First-principles data

At the G0W0 and the Bethe-Salpeter equation, for the lowest exciton, which may be dark or indirect level, Cs2AgBiCl6 double perovskite (Fm-3m) (lattice parameters and atomic positions from r2SCAN+rVV10) (remark: estimated for the indirect exciton, with the direct one at 4.06 eV) shows a calculated optical gap of 3.04 eV. Experimentally, it has a band gap of 2.8 eV (indirect).
According to r²SCAN with independent particles and G0W0's gap, where absorption reaches 1 per μm, zircon-type YVO4 (at the r2SCAN geometry) has a calculated optical gap of 5.33 eV. As measured, it has a band gap of 3.8 eV (zircon, single crystal, optical absorption and reflectance).
At the G0W0 and the Bethe-Salpeter equation, for the lowest exciton, which may be dark or indirect level, orthorhombic V2O5 (Pmmn) (lattice parameters and atomic positions from r2SCAN+rVV10) (remark: estimated for the indirect exciton, with the direct one at 2.32 eV) shows a calculated optical gap of 1.97 eV. In the lab, it shows an optical gap of 2.11 eV (orthorhombic Pmmn, powder, 300 K, UV-vis diffuse reflectance).
According to G0W0 and the Wannier-Mott model, for the lowest exciton, which may be dark or indirect, marcasite FeTe2 (at the r2SCAN geometry) (remark: estimated for the indirect exciton, with the direct one at 1.10 eV, and with the binding by the Wannier–Mott model) has a calculated optical gap of 0.62 eV. In the lab, it shows a band gap of 0.35 eV (electrical transport).